Simulation summary

1. MnCo2Zn (R-3m): MACE-MPA-0 (machine-learned potential) (remark: not the ground state) shear modulus (VRH average) 69.40 GPa, E_VRH 181.8 GPa, ω_max(Γ) of the simulation cell 251.7 cm⁻¹, ν_H 0.310, polycrystalline longitudinal sound velocity 5.494 km s⁻¹, aggregate shear-wave velocity V_S 2.884 km s⁻¹
2. Ga₃BPAs₂Sb (P1, no. 1): PET-OMAD-S (machine-learned potential) shear modulus (VRH average) 47.24 GPa, E_VRH 117.3 GPa, ν_H 0.242, H_V (empirical estimate) 7.133 GPa, polycrystalline longitudinal sound velocity 5.128 km s⁻¹, aggregate shear-wave velocity V_S 2.993 km s⁻¹
3. rutile hafnium(IV) oxide: PBEsol shear modulus (VRH average) 106.7 GPa, E_VRH 277.0 GPa, stiffness matrix element C11 284.1 GPa, stiffness matrix element C12 201.8 GPa, stiffness matrix element C13 157.6 GPa; vs measured: HfO2 (P21/c): shear modulus 109.2 GPa (powder, sonic resonance at room temperature); HfO2 (monoclinic, P21/c): Young's modulus 246 GPa (ceramic, 298 K)
4. Hf₁₁Ru (Immm, no. 71): PET-OMAD-S (machine-learned potential) shear modulus (VRH average) 30.27 GPa, E_VRH 82.63 GPa, ν_H 0.365, polycrystalline longitudinal sound velocity 3.213 km s⁻¹, aggregate shear-wave velocity V_S 1.482 km s⁻¹, Debye temperature Θ_D from the average sound velocity 181.0 K
5. ZrS₂I₂ (P1̄, no. 2): SevenNet-0+D3(BJ) (machine-learned potential) shear modulus (VRH average) 7.70 GPa, E_VRH 20.70 GPa, ν_H 0.344
6. NiSn₄ (P3₁21, no. 152), in the unit cell of IrSn₄: PET-OMat-S (machine-learned potential) shear modulus (VRH average) 20.03 GPa, E_VRH 53.30 GPa, stiffness matrix element C11 73.97 GPa, stiffness matrix element C12 39.45 GPa, stiffness matrix element C13 38.72 GPa, stiffness matrix element C33 93.23 GPa
7. C₅H₅I₃GaN (P2₁/c, no. 14), in the unit cell of C₅H₅Br₃GaN: rVV10 shear modulus (VRH average) 6.39 GPa, E_VRH 17.75 GPa, ν_H 0.388
8. BaCuTiH₆ (F4̄3m, no. 216): PET-OMat-S (machine-learned potential) shear modulus (VRH average) 13.71 GPa, E_VRH 37.56 GPa, stiffness matrix element C11 52.37 GPa, stiffness matrix element C12 46.11 GPa, stiffness matrix element C44 32.23 GPa, ν_H 0.370
9. HgZn₄S₃Se₂ (Imm2, no. 44): PET-OMat-S (machine-learned potential) shear modulus (VRH average) 26.80 GPa, E_VRH 69.94 GPa, ν_H 0.305, polycrystalline longitudinal sound velocity 4.277 km s⁻¹, aggregate shear-wave velocity V_S 2.265 km s⁻¹, Debye temperature Θ_D from the average sound velocity 265.9 K
10. SrMg₂InGe (I4mm, no. 107): PET-MAD-S 1.6 (machine-learned potential) shear modulus (VRH average) 28.85 GPa, E_VRH 70.23 GPa, stiffness matrix element C11 69.21 GPa, stiffness matrix element C12 23.91 GPa, stiffness matrix element C13 25.90 GPa, stiffness matrix element C33 84.06 GPa
11. Nb₃MoAl₄ (P1̄, no. 2): SevenNet-0 (machine-learned potential) shear modulus (VRH average) 15.18 GPa, E_VRH 43.64 GPa, ω_max(Γ) of the simulation cell 295.4 cm⁻¹, total energy with respect to the I4mm-ordered phase 1.402 meV atom⁻¹, ν_H 0.438, polycrystalline longitudinal sound velocity 4.757 km s⁻¹
12. cubic rubidium cadmium trichloride (Pm3̄m, no. 221): r²SCAN shear modulus (VRH average) 15.88 GPa, E_VRH 41.53 GPa, stiffness matrix element C11 66.02 GPa, stiffness matrix element C12 20.83 GPa, stiffness matrix element C44 12.51 GPa, ν_H 0.307